Simulation summary

| crystal | symmetry | system | functional | remark | calculated min. direct gap [eV] | experiment |
|---|---|---|---|---|---|---|
| Ba$_{2}$NbO$_{6}$Tb | I4/m | - | r2SCANh | 4f levels left out | 4.47 | - |
| OPb | P4/nmm | - | DFT-PBE | - | 1.90 | smallest direct gap 2.84 eV (300 K, optical absorption) |
| Cs2TeI6 | Fm-3m | on the r2SCAN+rVV10 structure | PBE0 | - | 2.74 | - |
| CoO$_{3}$Ti | R$\bar{3}$ | after r2SCAN+U structural relaxation | r2SCAN0 | - | 4.86 | - |
| CsInCl3 | I4/m | on the r2SCAN+rVV10 structure | DD-r2SCANH with spin-orbit coupling | - | 3.68 | optical gap 2.9 eV (charge-ordered distorted double perovskite, 300 K, optical absorbance in diamond anvil cell) |
| 1:2 ordered perovskite Ba$_{3}$MgO$_{9}$Ta$_{2}$ | - | single point on the r2SCAN geometry | an optimally tuned hybrid with spin-orbit coupling | - | 5.60 | - |
| Mo$_{3}$O$_{8}$Zn$_{2}$ | P6$_{3}$mc | after r2SCAN+U structural relaxation | G₀W₀@r2SCAN, plus r2SCAN's shift by spin-orbit coupling | - | 2.93 | smallest direct gap 1.9 eV (single crystal, photoelectrochemical photocurrent spectrum) |
| 3R-ZrCl2 | R3m | - | r2SCAN+D3 | - | 1.57 | - |
| K3Nb2AsSe11 | Cc | on the r2SCAN+rVV10 structure | G₀W₀@PBE | - | 2.16 | - |
| CoP$_{2}$ | P2$_{1}$/c | single point on the r2SCAN geometry | r2SCANh | - | 0.93 | band gap 0.34 eV (powder, temperature dependence of resistivity) |
| cubic F$_{2}$Pb | - | - | HSEsol | - | 5.74 | band gap 5.84 eV (298 K, reflectance) |
| AlN | F$\bar{4}$3m | - | HSE06+D3 | - | 5.81 | AlN (F-43m): smallest direct gap 5.93 eV (film, spectroscopic ellipsometry) |
| EuGa$_{2}$Se$_{4}$ | Fddd | - | PBE0 | - | 3.02 | - |
| CdI$_{6}$Tl$_{4}$ | P4/mnc | at the r2SCAN+rVV10 geometry | TASK | - | 3.38 | band gap 2.8 eV (direct) |
| CCs$_{2}$O$_{3}$ | P2$_{1}$/c | - | HSEsol | - | 5.10 | - |
| Sm2O3 | C2/m | - | vdW-DF-cx | 4f levels left out | 3.91 | Sm2O3 (B-form, C2/m): optical gap 5.04 eV (film, 298 K, UV absorption edge) |
| Ba3InS4Cl | I4/mcm | - | rev-vdW-DF2 | - | 2.87 | - |
| SSeZr | P3m1 | - | PBE0 | - | 2.72 | - |
| CdCsInTe$_{3}$ | C2/c | - | r2SCAN0 | - | 2.99 | band gap 1.78 eV (direct) |
| PbFCl-type ClFSr | - | - | HSEsol | - | 7.17 | - |
| rock salt OV | Fm$\bar{3}$m | - | PBE0 | - | 4.36 | - |
| Hg3AsS4Br | P63mc | on the r2SCAN structure | DD-RSH-CAM with spin-orbit coupling | - | 2.98 | - |
| EuO | Fm-3m | - | B3LYP | - | 0.78 | band gap 1.12 eV (rocksalt, 298 K) |
| rock salt AgBr | - | single point on the r2SCAN geometry | mBJ | - | 4.47 | AgBr (phase not stated): smallest direct gap 4.44 eV (4.2 K, exciton peak plus binding energy, optical absorption) |